DFT results

| compound | symmetry | system | method | remark | result | measured |
|---|---|---|---|---|---|---|
| monoclinic Ga2NAs | Pm | N-site C (site 3 of 3), 1 out of 6 | r2SCAN | - | lattice constant a 6.227 Å; lattice constant b 3.547 Å; lattice constant c 8.996 Å; mean distance from the doped site to its 4 nearest neighbours 2.038 Å; change in volume per atom -0.111 % | - |
| monoclinic Hf2SnSe6 | C2/m | - | HSE06+D3 | - | lattice constant a 14.25 Å; lattice constant b 3.756 Å; lattice constant c 9.214 Å; density 6.693 g/cm³; mean distance to the nearest neighbour 2.643 Å; β of the conventional cell 107.2 ° | - |
| o-thulium manganite | - | - | PBEsol | - | lattice constant a 5.448 Å; lattice constant b 7.418 Å; lattice constant c 5.201 Å; density 8.591 g/cm³; mean distance to the nearest neighbour 1.998 Å; shortest distance between two atoms 1.921 Å | a = 5.809, b = 7.318, c = 5.228 Å (orthorhombic perovskite, powder, 300 K, Pnma setting, diffraction, on the paper's own axes) |
| rocksalt gallium(II) telluride | Fm-3m | - | PBEsol | - | lattice constant a 5.806 Å | - |
| monoclinic Sn5BiSe6 | C2/m | - | r2SCAN | - | lattice constant a 7.258 Å; lattice constant b 12.67 Å; lattice constant c 7.599 Å | - |
| M-type LuTaO4 | C2/c | - | r2SCAN | - | lattice constant a 6.917 Å; lattice constant b 10.83 Å; lattice constant c 5.025 Å | - |
| beta-gallium(II) selenide | - | Ga-site Ti, 1 out of 16 | r2SCAN+D3(BJ) | - | lattice constant a 3.767 Å; lattice constant c 16.11 Å; mean distance from the doped site to its 4 nearest neighbours 2.487 Å; change in volume per atom 0.599 % | - |
| In7P2Sb5 | P1 | - | r2SCAN | - | lattice constant a 4.505 Å; lattice constant b 7.796 Å; lattice constant c 13.48 Å | - |
| orthorhombic Mg5ZnN4 | Pmmn | N-site C (6-fold site), 1 out of 16 | r2SCAN | - | lattice constant a 6.775 Å; lattice constant b 7.030 Å; lattice constant c 5.152 Å; mean distance from the doped site to its 6 nearest neighbours 2.210 Å; change in volume per atom 1.059 % | - |
| rhombohedral Ca2LaZn2Ga2 | R-3m | - | r2SCAN | - | lattice constant a 4.427 Å; lattice constant c 32.32 Å | - |
| Sr3SiCl2 | C2/m | Te substituting for Cl, 1 in 10 | r2SCAN | - | lattice constant a 7.659 Å; lattice constant b 13.74 Å; lattice constant c 4.466 Å; mean distance from the doped site to its 6 nearest neighbours 3.249 Å; change in volume per atom 1.452 % | - |
| SrCu3 | C2/m | Ca substituting for Sr (20-fold site), 1 in 9 | r2SCAN | - | lattice constant a 9.193 Å; lattice constant b 5.308 Å; lattice constant c 8.993 Å; mean distance from the doped site to its 20 nearest neighbours 3.236 Å; change in volume per atom -1.074 % | - |
| cubic Sr3CaO4 | Pm-3m | - | r2SCAN | - | lattice constant a 5.082 Å | - |
| tetragonal NbPd9Ag2 | P4/mmm | Pd-site Pt (site 1 of 4), 1 out of 18 | r2SCAN | - | lattice constant a 3.956 Å; lattice constant c 11.84 Å; mean distance from the doped site to its 12 nearest neighbours 2.760 Å; change in volume per atom 0.106 % | - |
| monoclinic La4B2N5 | C2/m | - | PBEsol | - | lattice constant a 12.53 Å; lattice constant b 3.640 Å; lattice constant c 9.090 Å | - |
| tetragonal K2NaCdF6 | I4/m | - | r2SCAN | - | lattice constant a 5.984 Å; lattice constant c 8.731 Å | - |
| orthorhombic UFeSi | Pnma | - | PBEsol | - | lattice constant a 7.222 Å; lattice constant b 3.835 Å; lattice constant c 6.395 Å | a = 6.996, b = 4.06, c = 6.856 Å (diffraction, on the paper's own axes) |
| Ba2GeNAs | P21/m | - | r2SCAN | - | lattice constant a 7.063 Å; lattice constant b 4.203 Å; lattice constant c 9.658 Å | - |
| chalcopyrite CuBSe2 | I-42d | - | r2SCAN | - | lattice constant a 5.287 Å; lattice constant c 9.673 Å | - |
| CaCu5-type YFe5 | P6/mmm | Y-site La, 1 out of 6 | r2SCAN | - | lattice constant a 5.159 Å; lattice constant c 3.934 Å; mean distance from the doped site to its 18 nearest neighbours 3.184 Å; change in volume per atom 1.104 % | - |
| rhombohedral potassium hexafluorophosphate | R-3 | F-site O, 4.17% O substitution | r2SCAN | - | lattice constant a 7.155 Å; lattice constant c 7.051 Å; mean distance from the doped site to its nearest neighbour 1.658 Å; change in volume per atom 0.501 % | - |
| orthorhombic FeIrCo4 | Pmmm | Fe-site Pt, 1 out of 6 | PBEsol | not the ground state | lattice constant a 2.557 Å; lattice constant b 3.498 Å; lattice constant c 7.573 Å; mean distance from the doped site to its 12 nearest neighbours 2.537 Å; change in volume per atom 1.121 % | - |
| tetragonal MgRu2B2 | P4/mbm | Ru-site Co, 1 out of 12 | r2SCAN | - | lattice constant a 6.059 Å; lattice constant c 2.861 Å; mean distance from the doped site to its 6 nearest neighbours 2.213 Å; change in volume per atom -0.794 % | - |
| TaNb2WS8 | R3m | - | r2SCAN+D3(BJ) | - | lattice constant a 3.288 Å; lattice constant c 72.86 Å | - |